MVS run on Ba2InP2 (Cmc2_1, No. 36), +1.5% biaxial strain parallel to (001) (remark: doubtful) finished: density of states within about 0.2 eV of the Fermi energy = 0.293 states/eV per atom
hybrid DFT (HSE06) run on A15 Fe (Pm-3n, No. 223) finished: B_0 = 146 GPa [experiment: Fe (bcc, Im-3m): bulk modulus = 168 GPa]
MACE-MPA-0 (machine-learned potential) run on ScNi4Zn (F-43m, No. 216), -0.75% biaxial strain parallel to (001) finished: E_strain = 0.906 meV atom⁻¹, mean in-plane stress σ_∥ (positive = tensile) = -1.509 GPa
DFT (LDA) run on CaPb2S3 (P-3m1, No. 164) finished: elastic modulus C33 = 100.4 GPa, elastic modulus C44 = 54.29 GPa, Poisson's ratio (Hill) = 0.270, longitudinal sound velocity v_l (polycrystalline) = 4.236 km/s, polycrystalline shear wave velocity = 2.379 km/s, Debye temperature derived from elastic moduli = 273.4 K
hybrid DFT (HSE06) run on Sr4Ti3O10 (I4/mmm, No. 139) finished: computed bandgap energy = 3.29 eV [experiment: Sr4Ti3O10 (I4/mmm): band gap = 3.39 eV (film, 49.3 nm, in the basal plane, ellipsometry and reflectivity)]
SevenNet-l3i5 (machine-learned potential) run on Ag7Pb3 (C2/m, No. 12), under an applied pressure of 10 GPa finished: atomic volume = 19.1 Å3/atom
SOGGA run on V2MoO8 (C2/m, No. 12), under an applied pressure of 4 GPa finished: density of states within about 0.4 eV of the Fermi energy = 0.159 states/eV per atom
PET-OMAD-S (machine-learned potential) run on hexagonal Be3N2, -1.5% biaxial strain parallel to (0001) finished: atomic volume = 6.6 Å3/atom [experiment: unstrained Be3N2 (Ia-3): volume = 6.75 Å³/atom (diffraction)]